{"compound": "TaRhCo2", "space_group": "#123", "method": "GGA-PBEsol", "length of lattice vector a [Å]": 3.704, "cell length c [Å]": 3.648, "calculated density [g/cm³]": 13.33, "mean NN distance [Å]": 2.599}
{"compound": "Hf2ZrNbSe8", "space_group": "#115", "method": "GGA-PBEsol", "enthalpy of formation [eV atom⁻¹]": -0.88}
{"compound": "Pb3ZrSn2O9", "space_group": "#123", "method": "MACE-MPA-0 (machine-learned potential)", "enthalpy of formation [eV atom⁻¹]": -1.85}
{"compound": "Tl2Ga2Se3Te", "space_group": "#156", "method": "PBE+D3(BJ)", "lowest q = 0 optical phonon frequency ν_opt (minus sign if imaginary) [cm⁻¹]": 19.47}
{"compound": "ScSbSeTe2", "system": "free-standing 2D crystal, biaxial in-plane strain ε = +4%", "method": "r²SCAN", "remark": "doubtful", "VBM depth below vacuum [eV]": 5.76}
{"compound": "rhombohedral Al4C3", "system": "+2% [0001] uniaxial strain", "method": "GGA-PBE", "length of lattice vector a [Å]": 3.348, "cell length c [Å]": 25.63, "calculated density [g/cm³]": 2.882, "mean NN distance [Å]": 1.991, "distance from carbon to the closest atom in its first coordination shell [Å]": 1.956, "maximum first-shell bond length around carbon [Å]": 2.238, "measured": "unstrained Al4C3 (D71, R-3m): density 2.95 g/cm³; unstrained Al4C3 (R-3m): a = 3.33, c = 24.89 Å (X-ray diffraction)"}
{"compound": "Pb2ZrTiO6", "space_group": "#99", "method": "GGA-PBEsol", "remark": "without LO-TO splitting", "ω_max(Γ) [cm⁻¹]": 764}
{"compound": "In2GaAlS6", "space_group": "#146", "system": "R3 ordering, 50% unlike pairs", "method": "GGA-PBEsol", "enthalpy of formation [eV atom⁻¹]": -0.70}
{"compound": "rutile-type MnF2", "method": "DFT-LDA", "remark": "doubtful", "hole eff. mass (directional harmonic avg.) [m0]": 6.239}
{"compound": "SnH", "space_group": "#131", "method": "optB86b-vdW", "remark": "doubtful: it includes the strain energy of another functional's geometry", "enthalpy of formation [eV atom⁻¹]": 0.40}
{"compound": "AlAs", "system": "-1% (001) biaxial strain", "method": "GGA-PBEsol", "mean atomic volume [A^3/atom]": 23.2, "measured": "unstrained AlAs (F-43m): volume 22.67 Å³/atom (diffraction)"}
{"compound": "cubic Ag2O", "system": "-1.6% (001) biaxial strain", "method": "DFT-LDA", "strain energy per atom [meV/atom]": -0.059, "avg. in-plane stress (+ = tension) [GPa]": -0.001}
{"compound": "PbGe2SiTe5", "space_group": "Cm", "method": "MACE-MPA-0 (machine-learned potential)", "remark": "without LO-TO splitting", "ω_max(Γ) [cm⁻¹]": 241}
{"compound": "W2Mo2S7Se", "space_group": "#8", "method": "PBE+D3(BJ)", "length of lattice vector a [Å]": 25.01, "lattice constant b [Å]": 3.168, "cell length c [Å]": 5.484, "calculated density [g/cm³]": 6.761, "mean NN distance [Å]": 2.411, "β angle of the conventional unit cell [°]": 102.6}
{"compound": "TaNbO2S2", "space_group": "#8", "system": "+2.4% (100) biaxial strain", "method": "DFT-LDA", "electronic density of states near the Fermi level (within about 0.2 eV) [states/eV per atom]": 0.443}
{"compound": "ferrotapiolite (FeTa2O6)", "system": "nonmagnetic calculation", "method": "GGA-PBEsol", "relative energy vs. the run started from ferromagnetic order [meV per Fe atom]": 626.5}
{"compound": "LuYAl2O6", "space_group": "#155", "method": "MACE-MPA-0 (machine-learned potential)", "mean atomic volume [A^3/atom]": 10.2}
{"compound": "Cd2PI", "space_group": "#160", "system": "+0.75% (0001) biaxial strain", "method": "PBE+D3(BJ)", "strain energy per atom [meV/atom]": 1.124, "avg. in-plane stress (+ = tension) [GPa]": 0.731}
{"compound": "TaNbAl6", "space_group": "#123", "method": "GGA-PBEsol", "electronic density of states near the Fermi level (within about 0.2 eV) [states/eV per atom]": 0.133}
{"compound": "2H-WSe2", "space_group": "#194", "system": "-3.6% [0001] uniaxial strain", "method": "PBE+D3(BJ)", "mean atomic volume [A^3/atom]": 19.3, "measured": "unstrained WSe2 (P63/mmc): volume 20.15 Å³/atom (diffraction)"}
{"compound": "CoAuSi2", "space_group": "#31", "system": "-3.6% [100] uniaxial strain", "method": "GGA-PBE", "electronic density of states near the Fermi level (within about 0.2 eV) [states/eV per atom]": 0.375, "strain energy per atom [meV/atom]": 5.950, "axial stress under uniaxial loading (tensile positive) [GPa]": -3.337}
{"compound": "Ge8Si7C", "space_group": "#8", "system": "at 4 GPa", "method": "DFT-LDA", "computed electronic band gap [eV]": 0.00}
{"compound": "SnSi3", "space_group": "#115", "method": "GGA-PBEsol", "mean atomic volume [A^3/atom]": 23.2}
{"compound": "W2MoS5Se", "space_group": "#8", "system": "-2% [010] uniaxial strain", "method": "PBE+D3(BJ)", "maximum first-shell bond length around tungsten [Å]": 2.519, "mean strain normal to the load axis [%]": 0.407}
{"compound": "In2Co3Ni3C2", "space_group": "#115", "method": "DFT-LDA", "magnetic moment per atom [μB/atom]": 0.05}
{"compound": "Eu2Mn2Zn3Sb", "space_group": "#63", "method": "PBE+U", "length of lattice vector a [Å]": 4.573, "lattice constant b [Å]": 16.61, "cell length c [Å]": 9.375}
{"compound": "1T-PtSe2", "space_group": "P-3m1", "method": "PBE+D3(BJ)", "lowest q = 0 optical phonon frequency ν_opt (minus sign if imaginary) [cm⁻¹]": 159.4}
{"compound": "rhombohedral BiFeO3", "space_group": "#161", "method": "GGA-PBE", "remark": "not the ground state", "magnetic moment per atom [μB/atom]": 0.76, "measured": "BiFeO3 (perovskite): saturation moment per atom 0.01 μB (in a saturating field, 5 K, weak ferromagnetism of canted antiferromagnet, epitaxial film, SQUID magnetometry)"}
{"compound": "VSn2S6", "space_group": "#164", "method": "r²SCAN", "magnetic moment per atom [μB/atom]": 0.11}
{"compound": "Tm5Mn6Co13C6", "space_group": "#191", "method": "GGA-PBE", "mean atomic volume [A^3/atom]": 11.8}
{"compound": "alpha-GaPO4", "space_group": "P3121", "system": "+1.5% shear strain between [1-100] and [0001]", "method": "r²SCANh", "computed minimum direct band gap [eV]": 6.162, "measured": "unstrained GaPO4 (P3121): band gap 7.1 eV"}
{"compound": "Sn4PtS10", "space_group": "#164", "method": "HSE", "computed minimum direct band gap [eV]": 2.200}